Calculated properties

| compound | symmetry | case | theory | result | expt. |
|---|---|---|---|---|---|
| SrCoS2 | Cmcm | - | r²SCAN+rVV10 | magnetic moment 0.00 μ_B/atom | - |
| AsTe₂ | C2 | - | r²SCAN+rVV10 | computed electronic band gap 0.64 eV | - |
| CaIn2Te4 | I422 | - | DFT (r2SCAN) | density ρ 5.34 g cm⁻³; formation energy with respect to competing phases 70 meV atom⁻¹; energy of cohesion 3.08 eV/atom | - |
| Sc₂AsSe | P4/mmm | - | DFT (r2SCAN) | density ρ 4.97 g cm⁻³; formation energy with respect to competing phases 18 meV atom⁻¹; energy of cohesion 5.11 eV/atom; electronic density of states at the Fermi level N(EF) 0.38 per eV per atom | - |
| NaB₂CN | Pmma | - | DFT (r2SCAN) | density ρ 2.24 g cm⁻³; energy of cohesion 5.81 eV/atom | - |
| LiLaSnP2 | P21/m | - | DFT (r2SCAN) | formation energy with respect to competing phases 126 meV atom⁻¹; energy of cohesion 3.96 eV/atom; electronic density of states at the Fermi level N(EF) 0.02 per eV per atom | - |
| Pb₂HgO₂Cl₂ | C2/m | - | HSE06+D3 | computed smallest direct band-gap energy Eg,dir 3.29 eV; density ρ 8.06 g cm⁻³; formation energy with respect to competing phases -52 meV atom⁻¹ | - |
| Ba₂CdAs₂ | Cmc2₁ | - | r²SCAN+rVV10 | volume 32.3 A^3/atom | volume = 32.18 Å³/atom (150 K, diffraction) |
| NaNO3 | Cmcm | - | DFT (r2SCAN) | formation energy from the elements -0.93 eV/atom | NaNO3 (R-3c): formation enthalpy = -467.9 kJ/mol (298 K) |
| MnCr₂N₂ | I4/mmm | - | DFT (r2SCAN) | computed electronic band gap 0.00 eV | - |
| Lu₂GaAlO₆ | P31m | - | hybrid DFT (HSE06) | computed electronic band gap 4.89 eV | - |
| RbVBr₃ | P6₃/mmc | - | DFT (r2SCAN) | magnetic moment 0.00 μ_B/atom | - |
| LiBaI₃ | Cmcm | - | DFT (r2SCAN) | formation energy with respect to competing phases 9 meV atom⁻¹ | - |
| TaW₂ReB₄ | Pmm2 | - | DFT (r2SCAN) | density ρ 15.47 g cm⁻³; formation energy with respect to competing phases 90 meV atom⁻¹; energy of cohesion 7.45 eV/atom; electronic density of states at the Fermi level N(EF) 0.42 per eV per atom | - |
| NaFe₅O₈ | F-43m | - | r²SCAN+U | volume 11.1 A^3/atom | - |
| matlockite-type SrIF | - | - | DFT-PBE | volume 30.3 A^3/atom | - |
| LiCrTcO₄ | Cmc2₁ | - | r²SCAN+U | magnetic moment 0.00 μ_B/atom | - |
| CsFeSe₂ | C2/c | - | r²SCAN+rVV10 | maximum magnetic moment on an individual atom 2.70 μ_B; volume magnetization μ0M 0.28 T | - |
| Li2GeAs | P-3m1 | - | DFT (r2SCAN) | volume 18.5 A^3/atom | - |
| Sr2CrRuO6 | R-3 | - | DFT-PBE | magnetic moment 0.00 μ_B/atom | - |
| KNaCdTe₂ | P-4m2 | - | HSEsol | volume 38.8 A^3/atom | - |
| YAuO₂ | R-3m | - | r²SCAN+rVV10 | density ρ 8.09 g cm⁻³; formation energy with respect to competing phases 90 meV atom⁻¹; energy of cohesion 5.92 eV/atom | - |
| Y₁₂Ni₂Al₅ | Immm | no spin | DFT (r2SCAN) | formation energy from the elements -0.26 eV/atom | - |
| Nb₂S₅ | P2₁/m | - | DFT (r2SCAN) | formation energy from the elements -0.96 eV/atom | - |